DFT results

| Crystal | Symmetry | System | Method | Remark | Result | observed |
|---|---|---|---|---|---|---|
| MgV₂Se₄ | Fd3̄m, cubic | - | r2SCAN meta-GGA | - | D_calc 4.712 g/cm^3; nearest-neighbor distance averaged over all atoms 2.543 Å; lattice constant a 10.76 Å; average distance from the Se site to its 4 nearest neighbors 2.568 Å | - |
| MnBeSeTe | P3m1 | - | HSE06 hybrid DFT | - | E_form -0.66 eV per atom | - |
| CuCN | P6mm | +1.2% biaxial strain in the (11-20) plane | BLYP | doubtful: it relaxed to a cell whose proportions differ from the given one's by over 8% | effective mass of electrons 0.48 m₀ | - |
| Nb₂Ti₄Ta₃ | P3̄m1, trigonal | on the lattice of Nb2Ti4Mo3 | r2SCAN meta-GGA | - | calculated band gap Eg 0.00 eV | - |
| W2VSnS8 | Imm2 | -2.25% biaxial strain in the (010) plane | BEEF-vdW | - | density of states N(E) averaged over approximately EF ± 0.4 eV 0.245 states/eV per atom; spin polarisation in the vicinity of the Fermi level 31.62 %; max. atomic spin moment ms 1.169 Bohr magnetons | - |
| CoPtIr₂Si₅ | P3m1, trigonal | - | vdW-DF-cx | - | calculated band gap Eg 0.00 eV | - |
| La₂Cu₂O₅ | Pbam, orthorhombic | -0.8% biaxial strain in the (100) plane | r2SCAN meta-GGA | - | density of states N(E) averaged over approximately EF ± 0.4 eV 0.239 states/eV per atom; strain energy Es 1.024 meV per atom; average in-plane stress (σxx + σyy)/2 (tensile > 0) -1.589 GPa | - |
| CsAlAsH | P3m1 | +2.4% biaxial strain in the (0001) plane, other dimensions held | GW (G₀W₀@PBE) | - | calculated direct band gap 2.355 eV | - |
| MnPt₅ | Cmmm, orthorhombic | - | mBEEF | - | net spin moment 0.80 μ_B/atom | - |
| V₆MnCo | Cmmm, orthorhombic | at 10 GPa | HISS | - | calculated band gap Eg 0.00 eV | - |
| Pd₈AuGe₂ | C2/m, monoclinic | +3% biaxial strain in the (001) plane, other dimensions held | r2SCAN meta-GGA | doubtful: two programs disagree under PBEsol | strain energy Es 24.57 meV per atom | - |
| PuRh₃ | Pm3̄m, cubic | +2% biaxial strain in the (110) plane | GGA-PBEsol | - | mean atomic volume 15.5 Å³/atom | unstrained PuRh3 (Pm-3m): volume = 16.51 Å³/atom (diffraction) |
| Ag2SiSSe2 | Cmc21 | - | PET-OMAD-S (machine-learned potential) | - | E_form -0.27 eV per atom | - |
| Pt₄Ni₅ | I4/mmm, tetragonal | -0.8% biaxial strain in the (001) plane | PBEsol+DMFT | - | calculated band gap Eg 0.00 eV | - |
| BiAs7S12 | Pm | +0.8% biaxial strain in the (010) plane | PET-OMAD-S+D3(BJ) (machine-learned potential) | - | strain energy Es 0.485 meV per atom; average in-plane stress (σxx + σyy)/2 (tensile > 0) 0.472 GPa | - |
| hexagonal zinc telluride | P6₃mc, hexagonal | - | DD-r2SCANH | - | calculated band gap Eg 2.39 eV | ZnTe (P63mc): band gap = 2.3 eV (nanostructure, micro-photoluminescence of single nanowires at room temperature) |
| Fe3Co3Cu4 | P3m1 | on the lattice of Fe3Co3Pd4 | vdW-DF2 | - | net spin moment 1.27 μ_B/atom | - |
| Ca₂GaSe₄ | P2₁/c, monoclinic | - | rev-vdW-DF2 | - | calculated direct band gap 1.143 eV | - |
| Pb3STe2 | Immm | - | HSE06 hybrid DFT | doubtful | directionally averaged hole effective mass (harmonic mean) 0.134 m₀ | - |
| Hf₄ZrTi₃O₄ | Cm, monoclinic | -0.8% biaxial strain in the (010) plane | r2SCAN meta-GGA | - | mean atomic volume 14.1 Å³/atom | - |
| Ni₂Cu₇Sn₃ | Imm2, orthorhombic | - | HSE06 hybrid DFT | - | E_form -0.08 eV per atom | - |
| CrS (chromium monosulfide) | P6₃/mmc, hexagonal | - | MACE-MPA-0 (machine-learned potential) | doubtful: it relaxed to a cell whose proportions differ from the given one's by over 8% | mean atomic volume 14.3 Å³/atom | volume = 14.81 Å³/atom (diffraction) |
| PdNi₈CuSn₂ | P3m1, trigonal | - | AM05 | - | density of states N(E) averaged over approximately EF ± 0.4 eV 1.254 states/eV per atom | - |
| YbRuIn₂ | Cmcm, orthorhombic | - | HSE06 hybrid DFT | - | calculated band gap Eg 0.00 eV | - |
| NbCo₂ | P6₃/mmc, hexagonal | - | HSE06 hybrid DFT | - | calculated band gap Eg 0.00 eV | NbCo2 (MgCu2 type, Fd-3m): band gap = 0 eV (a metal, no gap) |
| Ag3Pd5 | Cm | - | rev-vdW-DF2 | doubtful: it includes the strain energy of another functional's geometry | energy relative to the Imm2 ordering -5.058 meV per atom | - |
| Zr₂SnSSe₅ | Cm, monoclinic | +1.6% biaxial strain in the (001) plane, other dimensions held | HSE06+D3(BJ) | - | calculated direct band gap 0.985 eV | - |
| CdHgGe2P3As | P1 | - | r2SCAN+rVV10 | doubtful: it includes the strain energy of another functional's geometry | E_form -0.06 eV per atom | - |
| Ti₃RuZn₂ | P4/mmm, tetragonal | - | r2SCAN meta-GGA | - | mean atomic volume 15.0 Å³/atom | - |
| In₅P₂As₃ | I4̄m2, tetragonal | +1.6% biaxial strain in the (110) plane | r2SCAN meta-GGA | - | mean atomic volume 27.8 Å³/atom | - |
| C5H8N4O4 | Cc | at 6 GPa | rVV10 | - | calculated band gap Eg 2.83 eV | - |
| Mg₃Al₂P₄ | C2/c, monoclinic | at 6 GPa | optB86b-vdW | - | median optical transition energy 4.461 eV | - |